{"formula": "Nb4Ta5", "sg": "Fmmm", "case": "-2.25% uniaxial deformation along [010]", "xc": "r2SCAN meta-GGA", "distance from Ta to its farthest first-shell neighbor [Å]": 2.877}
{"formula": "InFeHf2", "sg": "P4/mmm", "xc": "HSE06 hybrid DFT", "formation energy [eV/atom]": 0.04}
{"formula": "YF3", "sg": "P63/mmc", "xc": "MACE-MPA-0 (machine-learned potential)", "volume per atom [A^3/atom]": 12.1, "expt.": "YF3 (Pnma): volume 11.96 Å³/atom (diffraction)"}
{"formula": "GaBPAs", "sg": "R3m", "xc": "HSE06 hybrid DFT", "computed band gap Eg [eV]": 1.39}